First-principles data

- GeSb2Te4 (GST124) (R3m), Pb_Sb (site 2 of 2), substituted fraction x = 1/8: r²SCAN+rVV10 unit cell dimension a 4.244 Å, lattice parameter c 41.91 Å, mean dopant–neighbour distance over the 6 closest atoms 3.153 Å, per-atom volume change ΔV/V0 -0.400 %
- ordered Ge0.25Si0.75O2 (P2/m), N_O (site 4 of 4), 6.25% N substitution: PBE unit cell dimension a 4.303 Å, lattice constant b 2.758 Å, lattice parameter c 8.621 Å, mean dopant–neighbour distance over the 3 closest atoms 1.828 Å, per-atom volume change ΔV/V0 0.847 %
- Al2NP(11-20) slab (R3m), thickness t = 5.2 Å: PBE calculated band gap 0.85 eV
- VOClBr (Imm2): vdW-DF-C09 DOS near EF (about ±0.2 eV) 0.439 states/eV per atom, ⟨vF⟩ 1.371 10⁵ m/s, spin polarization near the Fermi level 99.88 %, maximum spin magnetic moment on a single atom 1.100 Bohr magnetons
- CSi3 (P3m1), As_C (site 1 of 2), substituted fraction x = 1/8: r2SCAN energy of substitution 0.21 eV
- CsCd4P3 (R-3m), (11-20) surface, 8.7 Å film: PBE+D3(BJ) (remark: doubtful: it includes the strain energy of another functional's geometry) surface energy per unit area 0.63 J m-2
- ordered Mg0.5Zn0.5F2 (P-421m): SevenNet-0 (machine-learned potential) ΔEf -2.90 eV per atom
- 4H-germanium(0001) slab (P63/mmc), film thickness: 20.0 Å, termination: H: PBEsol work function φ 4.28 eV
- beta-GaSe (P63/mmc), sheet, 2 layers: LDA calculated band gap 1.31 eV; vs measured: GaSe (P63/mmc): band gap = 3.5 eV (film, doped, 1 layer, 77 K, scanning tunnelling spectroscopy)
- orthorhombic lithium magnesium nitride, V_N (q = 0), cell size N_atoms = 24: PBEsol+D3(BJ) (remark: doubtful: the moment doesn't fit the electron count, so bands are partly filled on this k-mesh) total spin magnetic moment of the cell 0.750 Bohr magnetons, maximum spin magnetic moment on a single atom 0.077 Bohr magnetons
- ordered CaCl1.5Br0.5(11-20) slab (P-6m2), thickness t = 7.1 Å: PET-OMAD-S (machine-learned potential) surface energy per unit area 0.13 J m-2
- KSnAs (P63mc): HSE06@PBE calculated largest spacing between adjacent energy levels near the Fermi level 0.687 eV, calculated highest occupied to lowest unoccupied eigenvalue gap 0.687 eV; vs measured: optical gap = 0.65 eV (from a Tauc plot for an indirect gap, at an unstated temperature, by diffuse reflectance)